In experiments on bulk Au0.5Pt0.5 (alloy), the band gap is 0 eV (metallic, no gap). At the vdW-DF3-opt1 level, the (1 0 0) surface plane of PtAu in Cmmm, #65 (thickness t = 5.6 Å) shows a theoretical band gap of 0.00 eV.
In experiments on NiB (CrB type, Cmcm), the density is 7.13 g/cm³. At the r2SCAN level, NiB in Pnma, #62 shows a lattice constant a of 5.456 Å, a lattice constant b of 2.957 Å, a lattice constant c of 3.929 Å, a density of 7.283 g/cm³, a mean distance to the nearest neighbour of 1.946 Å and a shortest distance between two atoms of 1.777 Å.
At the r2SCAN+D3(BJ) level, Nb2Sn2Te5SSe2 in Cm, #8 (remark: doubtful: the cell and its end members may not have kept one structure) shows an energy of mixing from NbSnS3Se and NbSnTe3Se in the Pm structure of 10.61 meV/atom.
At the PET-OMAD-S (machine-learned potential) level, Pt2AsN3 in P2_1, #4 shows a volume of 11.7 Å³ per atom.
At the PBEsol level, Cs2K2NiO4 in Cm, #8 shows a magnetic moment of 0.22 μB per atom.
According to r2SCAN, Sc3RhPd2Ga3 in P-62m, #189 has a density of states within about 0.2 eV of the Fermi level of 0.604 states/eV per atom.
At the r2SCAN+D3(BJ) level, Bi substituting for Ti (next to 3 S and 3 Se) in Ti2Pt3S5Se5 in P1 (1 in 4) shows a theoretical widest gap near the Fermi level of 0.243 eV and a theoretical gap between filled and empty levels of 0.000 eV.
At the optB86b-vdW level, the (11-20) surface plane of TaNbC in P3m1, #156 (thickness t = 4.7 Å) (remark: doubtful: it includes the strain energy of another functional's geometry) shows a surface energy of 3.51 J/m².
According to WC, an As atom occupying a Ge lattice site in Fe12CoGe3 in Pm-3m, #221 (1/6 substitution) has a density of states within about 0.4 eV of the Fermi level of 1.040 states/eV per atom, a spin polarisation near the Fermi level of -6.21 %, a net spin moment of the cell of 46.32 μB and a largest spin moment on one atom of 2.403 μB.
According to HSE06, a neutral Cu vacancy (site 2 of 4) in Cu9ZnGa2 in P4/mmm (48-atom cell, from the pure elements) (remark: doubtful: it includes the strain energy of another functional's geometry) has a formation energy of 0.77 eV.
At the LDA level, a Mo atom occupying an Al lattice site in V3Al in Pm-3n, #223 (Mo doping level: 12.5%) shows a density of states within about 0.4 eV of the Fermi level of 1.353 states/eV per atom, a net spin moment of the cell of 0.000 μB and a largest spin moment on one atom of 0.000 μB.
At the MS-PBEl level, a neutral Ti-site vacancy (next to 8 Ti and 4 Zn) in Ti4Zn in I4/mmm, #139 (25-site supercell, μ_Ti at the Ti-rich limit) (remark: doubtful: it includes the strain energy of another functional's geometry) shows a formation energy of 2.12 eV.
Experimentally, Fe0.25Co0.25Ni0.25Pt0.25 (alloy, Fm-3m) has a saturation moment per atom of 1.464 μB (magnetization isotherm at 50 K). According to vdW-DF-C09, FeCoPtNi in R3m, #160 has a magnetic moment of 1.30 μB per atom.
According to r2SCAN, V3Ag2 in Fmmm, #69 has a volume of 14.9 Å³ per atom.
According to HISS, the (0 0 1) surface plane of RuSeTe in P2_13, #198 (thickness t = 9.2 Å) has an electron affinity of 3.86 eV.
At the LDA level, Ir substituting for Si in Ba3SiO5 in I4/mcm (1 in 4) (remark: doubtful) shows a theoretical widest gap near the Fermi level of 1.327 eV.
At the r2SCAN level, the (1 0 1) surface plane of La9Ga4 in I4/m, #87 (thickness t = 9.3 Å) shows a mean distance to the nearest neighbour of 3.063 Å, a distance between the film's outermost nuclei of 8.185 Å and a shortest distance between two atoms of 3.005 Å.
At the HSE06 level, neutral H in an interstitial position in AlB6N7 in C2, #5 (simulation box of 56 atoms) shows a largest shift of a host atom of 0.416 Å.
According to HSE06, the (1 0 0) surface plane of Fe4RhPd4 in I4/mmm, #139 (thickness t = 7.9 Å) has a work function of 4.21 eV.
According to PBEsol, the (0 0 1) surface plane of Ti2VC2 in C2/m, #12 (thickness t = 22.1 Å) has a theoretical band gap of 0.00 eV.
According to HSE06, the (0 0 1) surface plane of NpB12 in Fm-3m, #225 (thickness t = 11.1 Å) has a magnetic moment of 0.29 μB per atom.
At the TASK level, Ge substituting for S (site 1 of 2) in TaS2 in R-3m (25% Ge) shows a density of states within about 0.4 eV of the Fermi level of 0.425 states/eV per atom.
At the PBEsol level, a (100) film of YAl3O6 (about 10 Å thick (on the ordered crystal's own axes)) shows an electron affinity of 2.50 eV.
According to PBEsol, the (10-10) surface plane of RuB in P6_3/mmc, #194 (thickness t = 4.9 Å) has a work function of 5.30 eV.